First-principles data

According to GGA-PBEsol, the (11-20) surface of ScInAlN3 (space group P3m1) (7.8 Å film) has an ionization potential of 4.11 eV.
At the MACE-MPA-0 (machine-learned potential) level, a cadmium dopant on a mercury site (CdHg) (site 3 of 6) in ordered HgS0.5Se0.5 (space group No. 156) (site fraction 1/18) shows a substitution energy of -0.98 eV.
At the DFT-LDA level, the (010) face of hafnium cobalt palladium germanide (Hf3CoPd2Ge3) (space group No. 38) (slab thickness = 11.8 Å) shows a calculated band gap of 0.00 eV.
At the GGA-PBEsol level, Mg2Cd2HgSSe4 (space group No. 6) shows a calculated band gap of 0.45 eV.
At the PBE+D4 level, the (11-20) face of GaAlAsBi (space group No. 160) (slab thickness = 6.3 Å) (remark: doubtful: it includes the strain energy of another functional's geometry) shows a surface energy of 0.62 J/m2.
According to r2SCAN meta-GGA, the (100) face of ordered Hf0.5Ti0.5O2 (space group No. 119) (slab thickness = 3.9 Å) has an ionization potential of 7.54 eV.
According to revPBE+D3(BJ), the (010) face of columbite-type tin dioxide (slab thickness = 11.7 Å) has an ionization potential of 7.09 eV. Experiment gives SnO2 (rutile, P42/mnm) an ionisation energy of 8.5 eV.
According to rev-vdW-DF2, a 2D slab of carbon (space group No. 166) (2 layers thick) has a mean distance to the nearest neighbour of 1.423 Å, a height between the outermost atoms of 3.568 Å and a mean spacing of the layers of 3.568 Å.
At the SevenNet-l3i5+D3(BJ) (machine-learned potential) level, Bi2Sb2Se3Te3 (space group No. 8) shows a formation energy of -0.26 eV/atom.
At the GGA-PBE level, the (110) face of ordered InP0.5As0.5 (space group No. 122) (slab thickness = 6.4 Å) shows a surface energy of 0.55 J/m2.
At the GGA-PBEsol level, ordered KCl0.5Br0.5 (space group No. 166) shows a lattice constant a of 4.522 Å, a lattice constant c of 22.21 Å, a density of 2.451 g/cm³, a mean distance to the nearest neighbour of 3.176 Å and a shortest distance between two atoms of 3.150 Å.
At the GGA-PBE level, a neutral selenium-on-sulfur antisite (SeS) (site 2 of 3) in SnPtS3Se (space group No. 156) (24-atom supercell, -0.8% in-plane biaxial strain, (0001)-oriented in the ordered crystal's frame) shows a calculated widest gap near the Fermi level of 0.492 eV and a calculated gap between filled and empty levels of 0.492 eV.
According to GGA-PBEsol, the (11-20) face of TaSiC2 (space group No. 160) (slab thickness = 4.8 Å) has a work function of 4.54 eV.
According to HSE06 hybrid DFT, the (001) face of rutile titanium dioxide (slab thickness = 7.4 Å) has an ionization potential of 6.65 eV. Experimentally, it has an ionisation energy of 7.36 eV (single crystal, (001) face, photoelectron spectroscopy).
According to PET-OMat-S (machine-learned potential), the (11-20) face of InAlPSb (space group No. 160) (slab thickness = 10.7 Å) has a surface energy of 0.52 J/m2.
According to r2SCAN meta-GGA, a hafnium dopant on a niobium site (HfNb) (3-fold site) in Nb4C3Si MAX phase (4.17% Hf substitution) has a lattice constant a of 3.189 Å, a lattice constant c of 22.95 Å, a mean distance from the doped site to its 3 nearest neighbours of 2.233 Å and a change in volume per atom of 0.466 %.